crystal	symmetry	case	method	remark	volume per atom [Å³ per atom]	experiment
w-boron nitride	-	+1% biaxial strain in the (11-20) plane	PET-OMat-S (machine-learned potential)	-	6.1	unstrained BN (F-43m): volume 5.91 Å³/atom (diffraction)
Y₂Ge₂O₇ (yttrium digermanate)	C2/m, No. 12	+2% biaxial strain in the (001) plane	DFT-HSE06	-	14.3	unstrained Y2Ge2O7 (P43212): volume 13.01 Å³/atom (295 K, diffraction)
CsPbBr₃ (cesium lead tribromide)	R3̄c, No. 167	-	DFT-PBEsol	-	39.4	CsPbBr3 (Pnma): volume 39.83 Å³/atom (diffraction)
TlCdRhCl₆	P312, No. 149	-0.5% biaxial strain in the (10-10) plane	optB88-vdW	-	28.4	-
YSc₂AlN₄	Cmmm, No. 65	+3.6% biaxial strain in the (010) plane	DFT-PBEsol	-	11.7	-
La₂Pd₂GeAs	P6̄m2, No. 187	at 2 GPa	DFT-PBEsol	-	21.5	-
BeHg₄Se₅	I4̄, No. 82	-1% biaxial strain in the (001) plane	vdW-DF2	-	29.9	-
Ta₂WIr	Fm3̄m, No. 225	-	mBEEF	-	15.8	-
GaBNAs	P3m1, No. 156	-	PET-OMat-S (machine-learned potential)	-	13.2	-
CdHg₃S₃Te	R3m, No. 160	-	Stillinger-Weber (force field)	-	27.0	-
ScIr2Ga	Fm-3m	-	PET-OMat-S (machine-learned potential)	-	15.4	-
SnNb2GaSb2	P-4m2	-	PET-OMat-S (machine-learned potential)	-	20.8	-
cubic BaNbO₃	-	-	DFT-PBEsol	-	13.6	volume 13.18 Å³/atom (diffraction)
HfNi₄Au	F4̄3m, No. 216	-	DFT (LDA)	-	12.3	-
Cs₆OTe₂	P3̄m1, No. 164	-	DFT-r2SCAN	-	43.0	-
HfPtGa	P6₃/mmc, No. 194	-	HISS+SOC	doubtful: it relaxed to a cell whose proportions differ from the given one's by over 8%	17.0	-